First-principles data

r²SCAN gives trigonal AlIn2P2As in P3m1, No. 156 a V/N of 24.7 Å3/atom.
HISS gives ZrTiB4 in P6/mmm (2 + 2 superlattice) a V/N of 9.2 Å3/atom.
GGA-PBEsol gives monoclinic AgY2NaSe4 in P2/m, No. 10 a V/N of 23.8 Å3/atom.
GGA-PBEsol predicts that orthorhombic V2ZrO4 in Imma, No. 74 has a V/N of 10.0 Å3/atom.
MACE-MPA-0 (machine-learned potential) predicts that NbSnSe2 in P-6m2 has a V/N of 24.3 Å3/atom.
r²SCAN predicts that rhombohedral NbYMg2O6 in R3, No. 146 has a V/N of 11.6 Å3/atom.
PET-OMAD-S (machine-learned potential) gives W2Se5O in I4/mmm a V/N of 25.8 Å3/atom.
SevenNet-0 (machine-learned potential) predicts that trigonal WTa4C2N3 in P3m1, No. 156 has a V/N of 11.1 Å3/atom.
GGA-PBEsol gives tetragonal ZnLiRbS2 in I-4m2, No. 119 a V/N of 20.9 Å3/atom.
rVV10 gives rhombohedral Sc2GeS4 in R-3m, No. 166 a V/N of 23.3 Å3/atom.
AM05 predicts that trigonal Ti2NbSiC4 in P3m1, No. 156 has a V/N of 12.5 Å3/atom.
PET-OMat-S (machine-learned potential) gives rhombohedral IrLa2Ca in R-3m, No. 166 a V/N of 37.6 Å3/atom.
BEEF-vdW predicts that orthorhombic ZnAu2Pt in Cmm2, No. 35 has a V/N of 16.9 Å3/atom.
r²SCAN predicts that monoclinic CdZnPd4Ca4 in C2/m, No. 12 has a V/N of 21.9 Å3/atom.
GGA-PBEsol gives triclinic InBi2AsTa4O16 in P1, No. 1 a V/N of 12.8 Å3/atom.
LDA gives cubic CuPd2Mg in Fm-3m, No. 225 a V/N of 13.5 Å3/atom.
LDA gives tetragonal Cu2PdZn in P4/mmm, No. 123 a V/N of 12.2 Å3/atom.
PET-OMAD-S (machine-learned potential) predicts that CsRbS in P42/mmc has a V/N of 40.4 Å3/atom.
MACE-MPA-0+D3(BJ) (machine-learned potential) predicts that calcium oxide (at p = 12 GPa) has a V/N of 12.6 Å3/atom. In experiments on CaO (Fm-3m) at ambient pressure, the volume is 13.92 Å³/atom (298 K, diffraction).
GGA-PBEsol predicts that tetragonal Zn2ZrGe in I4/mmm, No. 139 has a V/N of 16.7 Å3/atom.
MACE-MPA-0 (machine-learned potential) predicts that Cs2SeN2 in R-3m (remark: doubtful: it relaxed to a cell whose proportions differ from the given one's by over 8%) has a V/N of 33.9 Å3/atom.
HSE predicts that rhombohedral MoRbF6 in R-3, No. 148 has a V/N of 17.7 Å3/atom.
SevenNet-0+D3(BJ) (machine-learned potential) predicts that monoclinic Al2ZnSrO5 in C2, No. 5 has a V/N of 12.3 Å3/atom.
r²SCAN predicts that orthorhombic mercury(II) metavanadate in Amm2, No. 38 has a V/N of 17.7 Å3/atom. In experiments on HgV2O6 (Pbca), the volume is 11.81 Å³/atom (diffraction).